triclinic C10H2CuF12O4 (P-1) by r2SCAN+D3(BJ) (remark: doubtful: two programs disagree under rVV10) → V/N 12 A^3/atom; vs lab value: volume = 12.02 Å³/atom (100 K, diffraction)
NbCoSe2 (P-4m2), +3.6% biaxial strain in the (001) plane by DFT-LDA → V/N 21 A^3/atom
monoclinic HfZr2VN4 (Cm), +1.5% uniaxial strain parallel to [100] by PET-OMat-S (machine-learned potential) → V/N 11 A^3/atom
hexagonal TiVAs (P-62m) by MACE-MPA-0 (machine-learned potential) → V/N 15 A^3/atom
rhombohedral Rh3Te4 (R-3m) by rev-vdW-DF2 → V/N 23 A^3/atom
tetragonal TaRuCoGa (P-42m) by MACE-MPA-0 (machine-learned potential) → V/N 14 A^3/atom
rhombohedral Sc4Ag2MgAl (R-3m), +2.25% uniaxial strain parallel to [11-20] by r2SCAN meta-GGA → V/N 21 A^3/atom
cubic TiPdNi4 (F-43m), +1.2% uniaxial strain parallel to [001] by vdW-DF2 → V/N 13 A^3/atom